| Crystal | Symmetry | Theory | Volume [Å³/atom] | lab value |
|---|---|---|---|---|
| orthorhombic HfNb4Mo | Pmma | DFT (r2SCAN) | 18.2 | - |
| rhombohedral Cs2NaPd3IrTe6 | R-3m | r2SCAN+rVV10 | 30.2 | - |
| monoclinic AuSn2P3 | Cc | DFT (r2SCAN) | 24.4 | - |
| rhombohedral Cd5Bi2 | R-3m | r2SCAN+D4 | 25.1 | - |
| monoclinic C20H56Br | C2 | r2SCAN+rVV10 | 10.0 | - |
| NaAg2 | Fd-3m | revTPSS | 20.3 | volume = 20.72 Å³/atom (diffraction) |
| rhombohedral MgGa2Se2S2 | R-3m | r2SCAN+rVV10 | 22.5 | - |
| monoclinic CaSnTe2 | C2/m | r2SCAN+rVV10 | 32.2 | - |
| monoclinic Cd2B9N9 | P2/m | DFT (r2SCAN) | 11.3 | - |
| tetragonal Zr2Nb2In | I4/mmm | DFT (r2SCAN) | 20.7 | - |
| tetragonal Ag2CdSiTe4 | I-4 | DFT (r2SCAN) | 31.6 | - |
| NaGdTi2O6 | Cmcm | DFT (r2SCAN) | 11.1 | - |
| rhombohedral LiCu3Re6Te3S8 | R-3c | DFT (r2SCAN) | 22.6 | - |
| rhombohedral LuV(BO3)2 | R-3 | r2SCAN+U | 10.1 | - |
| monoclinic Ga2Si2O7 | C2/c | DFT (r2SCAN) | 11.0 | - |
| cubic monocalcium aluminate | Fd-3m | DFT (r2SCAN) | 10.8 | CaAl2O4 (P21/c): volume = 12.76 Å³/atom (diffraction) |
| TiBr2 | P63/mmc | optB86b-vdW | 22.6 | - |
| orthorhombic Y3BiSb2 | Immm | DFT (r2SCAN) | 30.5 | - |
| monoclinic Gd2ReMnB4 | P21/m | DFT (r2SCAN) | 12.8 | - |
| cubic Na4Ga3Ge3O12Br | P-43n | DFT (r2SCAN) | 16.8 | - |
| hexagonal Sc4Be3Si5 | P-6m2 | DFT (r2SCAN) | 15.4 | - |
| NaCa2Br5 | Cmcm | hybrid DFT (HSE06) | 36.3 | - |
| TlSrMg3V3O12 | Imma | DFT (r2SCAN) | 13.0 | - |
| tetragonal Rb3CuO2 | P41212 | r2SCAN+U | 23.3 | Rb3CuO2 (P21/c): volume = 23.79 Å³/atom (diffraction) |
| hexagonal Sm3Ni6Sb5 | P63/m | r2SCAN+rVV10 | 19.6 | - |
| CaTaNbO6 | Pna21 | DFT (r2SCAN) | 12.4 | - |
| orthorhombic barium tetraborate | P21212 | DFT (r2SCAN) | 8.9 | - |
| monoclinic Ga3Al7Se15 | Cm | DFT (r2SCAN) | 43.5 | - |
| Ba15SrBi8Al8O48 | R3m | DFT (r2SCAN) | 13.8 | - |
| Cd2Te3O8 | C2 | DFT (r2SCAN) | 18.6 | - |
| orthorhombic Be5Si2N6 | P21212 | hybrid DFT (HSE06) | 7.6 | - |
| rhombohedral Rb8AuIn11 | R-3c | DFT (r2SCAN) | 40.5 | - |